r2SCAN run on triclinic AlGaCu2OSe3 (space group P1, no. 1) (remark: doubtful) finished: hole mass (harmonic mean over directions) = 0.455 m_e
r2SCAN run on AlB2-type ZrB2 (space group P6/mmm), +2.25% shear strain between [11-20] and [1-100] finished: lowest optical phonon at the zone centre (negative if imaginary) = 444.8 cm⁻¹
r2SCAN run on ScY3Ga2N6 (space group P3m1), on the lattice of ScIn3Ga2N6 finished: lowest optical phonon at the zone centre (negative if imaginary) = 26.96 cm⁻¹
r2SCAN run on Fe3GaAl2 (space group P4/mmm), -1.2% biaxial strain in the (001) plane (remark: doubtful: it relaxed to a cell whose proportions differ from the given one's by over 8%) finished: density of states within about 0.2 eV of the Fermi level = 0.877 states/eV per atom, spin polarisation near the Fermi level = -63.88 %, largest spin moment on one atom = 2.272 μB, energy relative to the unstrained cell = 29.50 meV/atom, mean in-plane stress, positive in tension = -9.405 GPa
HSE06 run on tetragonal Ga2NiPtCa (space group I-4m2, no. 119) finished: lowest optical phonon at the zone centre (negative if imaginary) = 110.8 cm⁻¹
SCAN+rVV10 run on rhombohedral YSbO3 (space group R3m, no. 160) finished: calculated band gap = 3.80 eV
HSE06 run on trigonal NaKPH (space group P3m1, no. 156) finished: calculated smallest direct gap = 2.174 eV, hole mass (harmonic mean over directions) = 0.976 m_e
HSE06+D3(BJ) run on trigonal WVSe3Te (space group P3m1, no. 156) finished: volume = 19.9 Å³/atom
PBEsol run on monoclinic Ta2MnO6 (space group C2/m, no. 12), fixed MnV2O6 cell (remark: without LO-TO splitting) finished: top optical phonon = 908 cm-1
r2SCAN run on Ga2PSb (space group Pmn21) finished: energy of formation = -0.30 eV/atom
r2SCAN run on AuPd2Al4 (space group Cmmm) finished: volume = 15.9 Å³/atom
PET-OMat-S (machine-learned potential) run on orthorhombic NbTaZr2Ge2 (space group Immm, no. 71), -3% (001) biaxial strain (remark: without LO-TO splitting) finished: top optical phonon = 300 cm-1
HSE06 run on In7PAs6 (space group R3m), at 4 GPa finished: calculated smallest direct gap = 0.840 eV
GW (G0W0@HSE06) run on orthorhombic Cd3Mg2S2Te3 (space group Imm2, no. 44) finished: calculated band gap = 2.22 eV
r2SCAN run on KHg2GaTe4 (space group I-42m) finished: lowest optical phonon at the zone centre (negative if imaginary) = -30.46 cm⁻¹
GW (G0W0@HSE06) run on tetragonal Cu2Sc2Ba3O5S2 (space group I4/mmm, no. 139), -0.75% uniaxial deformation along [001] finished: calculated smallest direct gap = 3.274 eV; vs observed: unstrained Cu2Sc2Ba3O5S2 (I4/mmm): band gap 3.27 eV (powder, diffuse reflectance)
HISS run on rhombohedral Fe2NaIO6 (space group R3, no. 146) finished: calculated smallest direct gap = 4.129 eV, hole mass (harmonic mean over directions) = 1.743 m_e, shear modulus (Hill average) = 27.60 GPa, Young's modulus (Hill average) = 74.03 GPa, elastic constant C11 = 177.4 GPa, elastic constant C12 = 97.94 GPa
r2SCAN run on hexagonal W3Te4 (space group P6_3/m, no. 176), -3% uniaxial deformation along [1-100] finished: lattice constant c = 3.554 Å, density = 10.42 g/cm³, mean distance to the nearest neighbour = 2.732 Å, shortest distance from Te to its first shell of neighbours = 2.723 Å, longest distance from Te to its first shell of neighbours = 3.148 Å, mean transverse strain = 0.873 %
M05 run on Ba2ZrPtO6 (space group Fm-3m) finished: calculated smallest direct gap = 4.715 eV
TASK run on rhombohedral ZnCd5S3Se3 (space group R3, no. 146) finished: hole mass (harmonic mean over directions) = 0.453 m_e
HSE12 run on orthorhombic AlCoRu (space group Cmcm, no. 63), +0.8% (001) biaxial strain finished: net moment = 0.96 μB/atom
r2SCAN+D4 run on In3Ga2P3As2 (space group Imm2), +2% biaxial strain in the (001) plane, other dimensions held finished: calculated band gap = 0.64 eV
GW (G0W0@PBE) run on rhombohedral MgLiSeI (space group R3m, no. 160) finished: calculated smallest direct gap = 4.713 eV
GW (G0W0@r2SCAN) run on Al5As2Sb3 (space group R3m) finished: calculated smallest direct gap = 1.383 eV
MS1 run on orthorhombic Ag2Cs4PAs (space group Amm2, no. 38) (remark: doubtful) finished: mean electron mass = 0.50 m_e
MS2 run on rhombohedral YLaSeTe (space group R3m, no. 160) finished: volume = 28.3 Å³/atom
PET-MAD-S 1.6 (machine-learned potential) run on monoclinic GaLuAg2Se2Te2 (space group C2, no. 5) (remark: without LO-TO splitting) finished: top optical phonon = 216 cm-1
r2SCAN run on orthorhombic CsHO (space group Cmc2_1, no. 36), -3% (001) biaxial strain finished: volume = 18.1 Å³/atom
PBEsol run on tetragonal AlCaSi (space group P4/nmm, no. 129) finished: resistivity times mean free path, ρλ (in the basal plane) = 11.47 10⁻¹⁶ Ω m², resistivity times mean free path, ρλ (along c) = 19.43 10⁻¹⁶ Ω m², Poisson's ratio (Hill average) = 0.229, longitudinal speed of sound in a polycrystal = 6.434 km/s, transverse speed of sound in a polycrystal = 3.816 km/s, elastic Debye temperature = 459.7 K
PBEsol run on monoclinic Ir5Co3Nb4 (space group P2/m, no. 10) finished: volume = 14.4 Å³/atom
HSE06 run on orthorhombic Be2CdS2Se (space group Imm2, no. 44), +0.8% uniaxial deformation along [100] finished: calculated smallest direct gap = 2.735 eV
r2SCAN+rVV10 run on tetragonal Pt5ZrAs (space group P4/mmm, no. 123) finished: energy of formation = -0.76 eV/atom